crystal & space group & system & lab value & functional & remark & result \\
\hline
SSeTeZn3 & Imm2, no. 44 & - & - & DFT (PBEsol) & - & unit-cell edge length a 4.035 Å; lattice parameter b 4.036 Å; c lattice constant 16.97 Å; volumetric mass density 5.224 g/cc; nearest-neighbor distance averaged over all atoms 2.431 Å \\
HfN2Ta & Amm2, no. 38 & uniaxially strained by +3% along [001], zero transverse strain & - & DFT (PBEsol) & - & nearest-neighbor distance averaged over all atoms 2.217 Å; min. Hf–1NN distance 2.227 Å; maximum first-shell Hf–neighbour separation r_max 2.298 Å \\
Mg5S4Se & Imm2 & - & - & DFT (PBEsol) & - & mh* (harmonic average over directions) 0.772 m₀ \\
ordered Co2Si0.75Ge0.25 & Pm, no. 6 & ferromagnetic & - & DFT (PBE) & doubtful: it includes the strain energy of another functional's geometry & formation energy -0.33 eV/atom \\
tungsten dinitride (WN2) & P-6m2, no. 187 & uniaxial strain ∥ [1-100]: -1% & unstrained WN2 (R-3m): volume 13.18 Å³/atom (diffraction) & SevenNet-0 (machine-learned potential) & - & mean atomic volume 9.7 Å³ per atom \\
BiO6RuV2 & R3, no. 146 & - & - & WC & not the ground state & DOS within ~0.2 eV of EF 0.900 states/eV per atom; degree of spin polarisation around EF 6.61 %; largest single-site spin moment (m_max) 1.006 μ_B \\
In6Ga2Te7S & Amm2 & at 2 GPa & - & TPSS & - & mean atomic volume 28.0 Å³ per atom \\
CuAu-ordered Ga0.5Al0.5As & - & - & - & DFT-LDA & doubtful & static relative permittivity 13.4 \\
C3Ge2Si5 & R3m, no. 160 & under biaxial strain of +3% in the (0001) plane & - & DFT (PBE) & - & mean atomic volume 14.4 Å³ per atom \\
InSe & Pnnm & on the lattice of InS & unstrained InSe (hexagonal): Debye temperature 190 K & DFT (PBEsol) & doubtful & isotropic Poisson ratio (VRH) 0.349; transverse acoustic velocity vT in polycrystalline form 1.737 km s⁻¹; Debye temperature derived from elastic moduli 204.3 K \\
ordered CdSe0.5Te0.5 & P-4m2, no. 115 & under biaxial strain of -2.4% in the (001) plane & - & DFT (PBEsol) & - & mean atomic volume 30.7 Å³ per atom \\
CrF6V & - & isolated sheet & - & DFT (PBEsol) & - & E_vac − EF 6.02 eV \\